First-principles data

## SrGaN (space group P4/nmm)
PBEsol results
lowest optical phonon frequency at Γ (imaginary shown as negative): 65.16 cm-1

## Ti2CSb (10-10) (space group P63/mmc), 11.1 Å thick
HSE06 results
workfunction: 3.4 eV

## MgY2F8 (space group C2/m)
HSE06 results
min. internuclear distance: 1.898 angstrom

## Hf2VN3 (space group P-3m1), Ti_V center, site fraction 1/4
optB88-vdW results
remark: doubtful: it includes the strain energy of another functional's geometry
energy of substitution: -1.6 eV

## TiRhCo2 (space group P4/mmm), Au_Rh center, site fraction 1/8
r2SCAN results
density of electronic states g(E) within roughly 0.4 eV on either side of the Fermi level: 1.068 states/eV per atom

## MoTe2 (space group P-6m2), sheet, 2 layers
LDA results
electron affinity (EA): 4.0 eV
expt.: MoTe2 (P63/mmc): electron affinity 4.14 eV (film, 5.6 nm, UPS valence edge combined with the Tauc gap)

## In6GaAlN8 (space group Pm), neutral N vacancy (site 6 of 8), 32-atom cell
DD-PBE0 results
theoretical maximum bandgap in the neighbourhood of the Fermi energy: 1.241 eV
maximum local spin moment: 0.039 μB

## Al8PAs7 (space group R3), Si_P center, site fraction 1/4
r2SCAN results
remark: doubtful: the k-mesh, or the interpolation on it, may be too coarse
average distance from the dopant site to its 4 nearest neighbors: 2.452 angstrom